Hartree-Fock predicts that bismuth scandate (BiScO3) in No. 161 (remark: doubtful) has an atomic volume of 15 Å3/atom. In the lab, BiScO3 (C2) shows a volume of 13.73 Å³/atom (diffraction).
OFR2 predicts that ReIr5 in No. 65 (under biaxial strain of +3% in the (001) plane) has an atomic volume of 15 Å3/atom.